| crystal | space group | system | functional | result | lab value |
|---|---|---|---|---|---|
| CaCuSe₂ | P4/mmm | - | SevenNet-l3i5 (machine-learned potential) | average volume per atom 23.2 Å3/atom | - |
| hexagonal diamond Si | - | uniaxially strained by +0.5% along [112̄0] | GGA-PBEsol | computed VBM–CBM gap 0.22 eV | unstrained Si (4-layer polytype, P63/mmc): band gap 1.2 eV (optical transmission) |
| YLiGe | P63mc | - | GGA-PBEsol | formation energy from the elements -0.74 eV per atom | - |
| rock salt ZnO | Fm3̄m | under an applied pressure of 3 GPa | WC | electron effective mass 0.19 m0 | ZnO (P63mc) at ambient pressure: electron mass 0.27 m_e (mean value) |
| tetragonal LaC₂ | - | biaxially strained by -1.2% in the (001) plane | r²SCAN | average volume per atom 16.8 Å3/atom | unstrained LaC2 (I4/mmm): volume 16.95 Å³/atom (diffraction) |
| A15 Ti₃Pt | - | - | GGA-PBEsol | volumetric mass density 9.125 g/cc; ⟨dNN⟩ 2.562 Å; lattice constant a 4.977 Å; average distance from the Pt site to its 12 nearest neighbors 2.782 Å | a = 5.03 Å (diffraction) |
| LaAl2As2 | P-3m1 | - | rSCAN | DOS within ~0.2 eV of EF 0.579 states/eV per atom | - |
| KTaO₃ | Pm3̄m | under biaxial strain of +2.4% in the (001) plane, other dimensions fixed | PET-OMat-S (machine-learned potential) | strain energy Es 20.84 meV per atom; avg. in-plane stress (+ = tension) 9.985 GPa | - |